{"compound": "CeCuOS", "space_group": "P4/nmm", "method": "BEEF-vdW", "mean atomic volume [Å³/atom]": 16.7, "experiment": "volume = 16.06 Å³/atom (diffraction)"}
{"compound": "ZnInAlSeS₃", "space_group": "P1", "method": "r2SCAN", "mean atomic volume [Å³/atom]": 23.5}
{"compound": "ZrTi2Pt3GeSi2", "space_group": "Cm", "method": "HSE12s", "Γ-point frequency of the computational cell's topmost phonon branch [cm⁻¹]": 365.5}
{"compound": "RuIrGa2", "space_group": "Fm-3m", "method": "HISS", "electronic density of states near the Fermi level (within about 0.2 eV) [states/eV per atom]": 0.170}
{"compound": "yttrium gallium fluoride (YGaF₆)", "space_group": "R3̄", "method": "r2SCAN", "mean atomic volume [Å³/atom]": 15.0}
{"compound": "MnCu₅ intermetallic", "space_group": "Cmmm", "method": "r2SCAN", "mean atomic volume [Å³/atom]": 12.0}
{"compound": "HfTiZr2S2Se6", "space_group": "P1", "method": "HISS", "computed energy band gap [eV]": 1.22}
{"compound": "RhCo₇ intermetallic", "space_group": "Fm3̄m", "method": "rSCAN", "net spin moment [μB per atom]": 1.76}
{"compound": "B2 LiTl", "method": "PET-OMAD-S (machine-learned potential)", "remark": "without LO-TO splitting", "highest optical phonon frequency at Γ [cm⁻¹]": 258}
{"compound": "beryllium cadmium selenide (BeCdSe₂)", "space_group": "Cm", "system": "biaxially strained by -2.25% in the (010) plane", "method": "r2SCAN", "lowest optical phonon frequency at Γ (imaginary shown as negative) [cm⁻¹]": 37.56, "average high-frequency dielectric constant": 6.147, "n_avg (long-wavelength limit, mean over directions)": 2.479}
{"compound": "indium gallium aluminum nitride (InGaAlN₃)", "space_group": "Cm", "method": "HSE06", "ΔHf [eV/atom]": -0.62}
{"compound": "KRbMg₃GeP₄", "space_group": "P2", "system": "-1.2% axial strain in the [001] direction", "method": "RS-DDH", "computed energy band gap [eV]": 1.85}
{"compound": "cesium potassium gallium sulfide (CsKGa₂S₄)", "space_group": "I422", "method": "r2SCAN-L", "ΔHf [eV/atom]": -1.13}
{"compound": "hafnium zirconium titanium nitride (Hf₂ZrTi₃N₆)", "space_group": "C2/m", "system": "-1.6% axial strain in the [100] direction", "method": "r2SCAN", "a-axis length [Å]": 5.325, "length of lattice vector b [Å]": 9.404, "cell parameter along the c axis [Å]": 5.381, "calculated density [g/cm^3]": 8.837, "mean NN distance [Å]": 2.163, "smallest first-neighbour distance of hafnium [Å]": 2.213}
{"compound": "Mo₂WRu₃Ni₆ intermetallic", "space_group": "C2/m", "system": "(001)-plane biaxial strain: -3.6%, cell clamped out of plane", "method": "HISS", "electronic density of states near the Fermi level (within about 0.4 eV) [states/eV per atom]": 0.456, "E(ε) − E(0) [meV atom⁻¹]": 79.72, "average of the two in-plane principal stresses (tension taken as positive) [GPa]": -32.29}
{"compound": "CsCO₃", "space_group": "R3̄c", "method": "HSE06", "Hill shear modulus [GPa]": 3.55, "Hill-averaged Young's modulus [GPa]": 9.68, "C11 [GPa]": 20.25, "C12 [GPa]": 9.12, "C13 [GPa]": 9.78, "C33 [GPa]": 11.94}